First-principles data

At the r²SCAN+rVV10 level, NaCs2BAs2 (space group Immm, no. 71) shows a volume of 34.7 Å³ per atom.
At the HSE level, TlK2Cl3 (space group Cmmm, no. 65) shows a calculated band gap of 3.84 eV.
According to r²SCAN, AlMoNb2Zr2 (space group Amm2, no. 38) has a net moment of 0.00 μB per atom.
According to r²SCAN+D4, AlOI (space group Pmmn) has a density of 4.88 g/cm³ and an energy above competing phases of 212 meV/atom.
According to r²SCAN, Cu2KSe2 (space group I4/mmm, no. 139) has a resistivity at 300 K of 47.7 μΩ cm.
According to r²SCAN, Y2C2HCl (space group Cm, no. 8) has a net moment of 0.00 μB per atom.
According to GGA-PBEsol, WCaN3 (space group P1, no. 1) has an energy of formation of -0.75 eV per atom.
According to r²SCAN+rVV10, MoWLu2N6 (space group Pc, no. 7) has a density of 10.22 g/cm³, an energy above competing phases of 28 meV/atom and a cohesive energy of 6.40 eV/atom.
According to r²SCAN+D4, AgRhC2O6 (space group R-3, no. 148) has a density of 5.09 g/cm³ and an energy above competing phases of -6 meV/atom.
According to GGA-PBEsol, AlInTi4C2 (space group P-6m2, no. 187) has a resistivity at 300 K of a square wire 8 nm wide of 16.1 μΩ cm.
According to r²SCAN+D4, HBO2 (space group Cc) has a calculated band gap of 7.71 eV.
At the r²SCAN level, lithium metatitanate (space group Cmc21, no. 36) shows a volume of 11.0 Å³ per atom. In experiments on Li2TiO3 (C2/c), the volume is 8.86 Å³/atom (diffraction).
According to r²SCAN, Li3Be2I7 (space group C2) has an energy of formation of -1.00 eV per atom.
At the r²SCAN level, YNi4In (space group F-43m) (element: Ni) shows a mean screening shift of Ni 2p3/2 of -0.26 eV.
According to HSE06, on the structure from r²SCAN+rVV10, of the electrons alone, at long wavelengths, NiAsP (space group Cc, no. 9) has a birefringence in HSE06 of 0.198 and a refractive index in HSE06 of 4.041.
At the GGA-PBEsol level, Pt4Ag4Hg (space group I4/mmm) shows a logarithmic mean energy of the phonons that couple of 11.6 meV and a product of λ and the phonons' mean square energy of 23 meV².